Measurements on SrSiO3 (Pm-3m) find a bulk modulus of 211 GPa (diamond-anvil cell P-V data). With r²SCAN, we obtain for SrSiO$_{3}$ (No. 2) a bulk modulus of 74 GPa.
With r²SCAN, we obtain for LaHfSn (No. 129) a sizes of spin moments (with spin-orbit coupling, La) of 0.22 μB, a sizes of spin moments (with spin-orbit coupling, Hf) of 0.43 μB and a net spin moment (with spin-orbit coupling) of 0.68 μB per formula unit.
Calculations on PdAg6Zn10 (P-31m) with r²SCAN yield a states at the Fermi level of 0.23 per eV per atom.
With r²SCAN, we obtain for Y$_{4}$PNS$_{2}$ (No. 10) a reflectance (450 nm) of 19 %, a reflectance (550 nm) of 10 %, a reflectance (633 nm) of 30 % and a reflectance (650 nm) of 34 %.
Calculations on HfZr$_{2}$Ni$_{4}$Sb$_{4}$ (No. 121) with r²SCAN yield a mean Bader basin volume (Hf) of 14.6 Å³, a mean Bader basin volume (Zr) of 14.4 Å³, a mean Bader basin volume (Ni) of 16.3 Å³ and a mean Bader basin volume (Sb) of 27.9 Å³.
Calculations on BaIrZn3 (P4/nmm) with r²SCAN yield a wavelength (dip in reflectance) of 710 nm and a reflectance (dip in reflectance) of 17 %.
With r²SCAN, we obtain for Zr$_{5}$Pd$_{9}$P$_{7}$ (No. 38) an interband ε2 (3 eV) of 14 and an interband ε2 (5 eV) of 9.1.
Calculations on RhGaGe$_{2}$ (No. 63) with r²SCAN yield a mean Bader basin volume (Rh) of 17.9 Å³, a mean Bader basin volume (Ga) of 14.9 Å³ and a mean Bader basin volume (Ge) of 16.5 Å³.